BaAgBiSeS2 [Pm] / HISS / computed energy gap: 2.19 eV
Ti6ZrMoC4 [R3m, #160] / HSE06 / computed energy gap: 0.00 eV
ordered In0.5Al0.5TiSb2 [R3m, #160] / GAM / computed energy gap: 0.00 eV
Au3TaTe4 [P-43m] / MVS / computed energy gap: 1.59 eV
SrCa2Te3 [P-3m1, #164] / HSE06 / computed energy gap: 2.36 eV
Mg5ZnO6 [R32], -1% biaxial strain in the (0001) plane / HSE06 / computed energy gap: 4.52 eV
CoSnF6 [R-3, #148] / GW (G0W0@r2SCAN) / computed energy gap: 4.74 eV
lithium disulfide [P-1, #2], on the lattice of LiSe / PBEsol / computed energy gap: 1.66 eV
Ge7S2SeTe4 [R3m, #160] / HSE06 / computed energy gap: 0.42 eV
Ti6Hf2NbIn3 [Cmmm, #65] / optB88-vdW / computed energy gap: 0.00 eV
Pt5Ag3 [R-3m, #166], on the lattice of Pt5Pd3 / HSE06 / computed energy gap: 0.00 eV
CdIn2SiO6 [R3, #146] / B3LYP / computed energy gap: 3.40 eV
rock-salt strontium oxide [Fm-3m, #225], +2.4% biaxial strain in the (110) plane, other dimensions held / HSE12s / computed energy gap: 4.96 eV [measured: unstrained SrO (Fm-3m): band gap = 5.7 eV]
2H delafossite silver aluminate, +3% uniaxial strain along [0001] / HISS / computed energy gap: 3.26 eV [measured: AgAlO2 (Pna21): optical gap = 2.95 eV (at an unstated temperature, on a powder)]
Mg3Y4Al [P4/mmm, #123] / HISS / computed energy gap: 0.00 eV
β-hafnium molybdate [C2/c, #15], -1% biaxial strain in the (001) plane / PBEsol / computed energy gap: 2.92 eV
BaCa [Fd-3m], on the lattice of BaSr / r2SCAN / computed energy gap: 0.00 eV
Fe3Ge [Fm-3m, #225], +1.2% uniaxial strain along [111] / optB88-vdW / computed energy gap: 0.00 eV
Mg6InSn [P-6m2, #187] / PBEsol / computed energy gap: 0.00 eV
ordered In0.5Al0.5S [Pnma, #62] / HSE12 / computed energy gap: 1.32 eV
cobalt distannide [Fm-3m, #225], +1% biaxial strain in the (001) plane, other dimensions held / SCAN+rVV10 / computed energy gap: 0.00 eV
Hg3S2Te [P3m1] / rSCAN / computed energy gap: 0.00 eV
InGaTe2 [R3m] / r2SCAN+D3(BJ) / computed energy gap: 0.72 eV
TiTa4 [R-3m] / mBEEF / computed energy gap: 0.00 eV
Zr2InMg [P4/mmm, #123] / SG4 / computed energy gap: 0.00 eV
CoPdAg2In [P3m1], +2.4% biaxial strain in the (0001) plane, other dimensions held / LDA (VWN) / computed energy gap: 0.00 eV
ordered Sr0.5Ca0.5YAu2Zn2 [C2/m, #12], -1.2% biaxial strain in the (001) plane / r2SCAN / computed energy gap: 0.00 eV
CdWN2 [P63/mmc, #194], on the lattice of ZnWN2 / HSE06 / computed energy gap: 1.05 eV
PtNiGe [P4/nmm, #129] / LDA / computed energy gap: 0.00 eV
Cd2SnPbGe2P2As2 [P1, #1], -1.6% biaxial strain in the (100) plane / r2SCAN-L / computed energy gap: 0.00 eV
InTaSe4 [P2/c] / HSEsol / computed energy gap: 0.00 eV
TlIn4IBr4 [Imm2, #44] / DD-r2SCANH / computed energy gap: 1.75 eV